Computed values

crystal & space group & system & functional & result & experimental value \\
\hline
TlRbTeBr$_{6}$ & #216 & - & r2SCAN+rVV10 & volumetric mass density 4.98 g/cc; energy relative to the most stable decomposition products 9 meV/atom; energy of cohesion 2.55 eV atom⁻¹ & - \\
ReMn$_{2}$LiO$_{6}$ & #146 & - & r2SCAN & atomic volume 10.4 Å³/atom & - \\
KVF$_{6}$ (potassium hexafluorovanadate(V)) & #163 & - & r2SCAN & atomic volume 16.1 Å³/atom & - \\
BiNa$_{3}$O$_{3}$ & #160 & - & PBE & atomic volume 16.9 Å³/atom & - \\
LiAuI4 & P-1 & - & HSE06 & atomic volume 40.4 Å³/atom & LiAuI4 (P21/c): volume = 33.09 Å³/atom (diffraction) \\
PbGeO$_{3}$ (lead metagermanate) & #163 & - & r2SCAN+rVV10 & atomic volume 15.0 Å³/atom & PbGeO3 (R-3): volume = 17.08 Å³/atom (293 K, diffraction) \\
AcVO3 & Pm-3m & - & r2SCAN+U & atomic volume 12.6 Å³/atom & - \\
Cr$_{2}$O$_{3}$F & #1 & - & r2SCAN+U & maximum local magnetic moment 2.32 Bohr magnetons; ferromagnetic stabilization energy relative to the lowest competing magnetic order 14 meV per magnetic atom & - \\
CeNH & #166 & - & derived from r2SCAN and from the RPA on formation and cohesion (on PBE's orbitals) & formation energy correction (RPA) 0.12 eV atom⁻¹ & - \\
Lu$_{4}$SrO$_{7}$ & #8 & - & r2SCAN & formation energy -3.65 eV atom⁻¹ & - \\
NaAuSb & Pnma & - & r2SCAN & magnetic moment 0.00 μB per atom & - \\
SbPO4 & P21/m & - & r2SCAN+rVV10 & volumetric mass density 4.46 g/cc; energy relative to the most stable decomposition products -73 meV/atom; energy of cohesion 5.02 eV atom⁻¹ & density = 4.45 g/cm³ (X-ray density) \\
NbO$_{2}$F (niobium dioxyfluoride) & #152 & spin-restricted & r2SCAN+rVV10 & computed band-gap energy 3.04 eV & NbO2F (ReO3 type, Pm-3m): optical gap = 3.1 eV (diffuse reflectance) \\
Zn$_{3}$EuNaO$_{5}$ & #160 & - & r2SCAN & volumetric mass density 5.82 g/cc; energy of cohesion 4.15 eV atom⁻¹ & - \\
AlGaBeO$_{4}$ & #160 & - & r2SCAN & magnetic moment 0.00 μB per atom & - \\
MnSr$_{2}$SbO$_{6}$ & #87 & - & PBE & volumetric mass density 5.78 g/cc; energy relative to the most stable decomposition products 41 meV/atom; energy of cohesion 5.01 eV atom⁻¹ & - \\